Computed values

compound; space group; system; functional; result; observed
tetragonal tungstia; P4/nmm, No. 129; -1.5% biaxial strain parallel to (100), zero out-of-plane strain; DFT-PBEsol; "mean distance to the nearest neighbour 1.829 Å; shortest distance from O to its first shell of neighbours 1.772 Å; longest distance from O to its first shell of neighbours 1.887 Å"; -
monoclinic Mo4S3Se4Te; Pm, No. 6; -1% [010] uniaxial strain; PBE+D3(BJ); "longest distance from Se to its first shell of neighbours 2.539 Å; mean transverse strain 0.185 %"; -
orthorhombic Ag3Cu3Sn2; Pmm2, No. 25; -2% (001) biaxial strain; DFT-r2SCAN; volume 16.4 Å³ per atom; -
cubic ordered In0.75Ga0.25As; P-43m, No. 215; +0.8% [111] uniaxial strain; PBE+D3; calculated band gap 0.00 eV; unstrained In0.75Ga0.25As (alloy, F-43m): band gap = 0.57 eV (13 K, photoluminescence)